Computed values

According to PBEsol, In3AsS3 (Cm) (-0.75% biaxial strain in the (010) plane) has a volume of 27.0 Å³/atom.
According to r2SCAN, tetragonal Co3Ni2 (P4/mmm, No. 123) has an energy of formation of -0.02 eV/atom.
At the PBEsol level, AlB2-type tantalum diboride (P6/mmm, No. 191) (lattice parameters set to MoB2 values) shows an elastic constant C13 of 270.1 GPa, an elastic constant C33 of 531.8 GPa, an elastic constant C44 of 264.2 GPa, a Poisson's ratio (Hill average) of 0.243, a longitudinal speed of sound in a polycrystal of 7.339 km/s and a transverse speed of sound in a polycrystal of 4.277 km/s.
According to SCAN, tetragonal CaSnN2 (P4/nmm, No. 129) (lattice parameters set to CaZrN2 values) has a calculated band gap of 0.98 eV. As measured, unstrained CaSnN2 (R-3m) has a band gap of 2.3 eV (UV-vis diffuse reflectance).
According to PBEsol, CuInSnSe4 (Imma) has an energy of formation of -0.37 eV/atom.
According to HSE03+SOC, Sc6AlGaO (P42/mmc) has a calculated band gap of 0.00 eV.
At the HSE12s level, SrCdTi2N4 (P4mm) shows a calculated smallest direct gap of 1.605 eV.
At the rev-vdW-DF2 level, N (P63/mmc) shows an energy relative to the R-3c structure of 7.70 meV/atom.
At the MACE-MPA-0 (machine-learned potential) level, tetragonal CoB (cobalt monoboride) (I41/amd, No. 141) (-1% equibiaxial strain in (001)) shows a volume of 7.8 Å³/atom. As measured, unstrained CoB (Pnma) has a volume of 7.86 Å³/atom (diffraction).
At the PET-OMat-S (machine-learned potential) level, TiTa3B4 (Pmm2) (+1.2% uniaxial strain along [001]) shows an energy relative to the unstrained cell of 2.398 meV/atom and a uniaxial stress, positive in tension of 5.528 GPa.
At the HSE06 level, cubic Rb2CdZnF6 (Fm-3m, No. 225) shows an energy of formation of -2.63 eV/atom.
According to PBEsol, Nb2MnFeIr2Al2 (P-4m2) has a shear modulus (Hill average) of 98.50 GPa, a Young's modulus (Hill average) of 259.4 GPa, an elastic constant C11 of 376.2 GPa, an elastic constant C12 of 148.7 GPa, an elastic constant C13 of 182.9 GPa and an elastic constant C33 of 341.2 GPa.